Calculated properties

Calculations on fluorite-type CoSi₂ (+1% isotropic strain within the (110) plane) with r2SCAN yield a density ρ of 5.035 g/cm³, an average distance from each atom to its closest neighbor of 2.305 Å, a shortest Si–neighbor distance in the first coordination shell of 2.305 Å, a longest Si–neighbour distance in the first coordination sphere of 2.316 Å and a lattice strain Δd/d0 of the (110) planes of -0.858 %. In the lab, unstrained CoSi2 (cubic, Fm-3m) shows a density of 4.94 g/cm³ (theoretical density). Calculations on PtFe3 (R-3m) with LDA yield a magnetization M of 2.06 μB per atom. In experiments on Fe0.75Pt0.25 (Pm-3m), the saturation moment per atom is 2.15 μB. Calculations on ScRhCuMg (F4̄3m) with PET-OMAD-S (machine-learned potential) (remark: without LO-TO splitting) yield a highest-frequency Γ mode without LO–TO splitting of 292 cm⁻¹. Calculations on Pt₄Pd₃In (I4/mmm) with PBEsol yield a calculated energy gap of 0.00 eV.